r²SCANh run on chalcopyrite-type CuPN₂ finished: theoretical minimum direct band gap = 3.31 eV, density ρ = 5.33 g/cm3, formation energy with respect to competing phases = -18 meV/atom
HSE06 run on NbCuI₆ [P1̄] finished: theoretical minimum direct band gap = 0.89 eV
HSE06 run on NbScSrBaO₆ [P4₂/m] finished: theoretical minimum direct band gap = 4.37 eV, density ρ = 5.65 g/cm3, formation energy with respect to competing phases = 12 meV/atom
r²SCAN+rVV10 run on CoPtS2Br2 [R-3m] finished: theoretical minimum direct band gap = 1.18 eV
HSE06 run on AlSeI [P2₁/m] finished: theoretical minimum direct band gap = 2.56 eV
HSE06 run on Mn₂K₂OS₂ [I4/mmm] finished: theoretical minimum direct band gap = 3.37 eV
HSE06 run on ScAgS₂ [R3̄m] finished: theoretical minimum direct band gap = 2.93 eV
r2SCAN run on Cr₂MgO₇ [C2] finished: theoretical minimum direct band gap = 2.76 eV
r²SCANh run on NbCd₂LuO₆ [R3] finished: theoretical minimum direct band gap = 4.53 eV, density ρ = 7.49 g/cm3, formation energy with respect to competing phases = 42 meV/atom
HSE06 run on double perovskite Ba2MgWO6 [Fm-3m] finished: theoretical minimum direct band gap = 4.47 eV, density ρ = 7.24 g/cm3, formation energy with respect to competing phases = -44 meV/atom
HSE06 run on Cu₅CsS₃ [Pmma] finished: theoretical minimum direct band gap = 1.24 eV [experimental value: band gap 1.41 eV (UV-vis diffuse reflectance)]
r2SCAN run on MnZn₃S₄ [P3m1] finished: theoretical minimum direct band gap = 2.34 eV
HSEsol run on ordered CdTe₀.₅S₀.₅ [Pna2₁] finished: theoretical minimum direct band gap = 1.76 eV, theoretical Eg (with SOC) = 1.59 eV, density ρ = 5.52 g/cm3, formation energy with respect to competing phases = 18 meV/atom
HSE06 run on AgNaP₂S₆ [C2] finished: theoretical minimum direct band gap = 3.39 eV, density ρ = 2.47 g/cm3, formation energy with respect to competing phases = 25 meV/atom
HSE06+D3 run on LiAuCl2 [R-3m] finished: theoretical minimum direct band gap = 4.57 eV, density ρ = 5.62 g/cm3, formation energy with respect to competing phases = 29 meV/atom
HSE06 run on Rb2PdI3Br [Amm2] finished: theoretical minimum direct band gap = 2.02 eV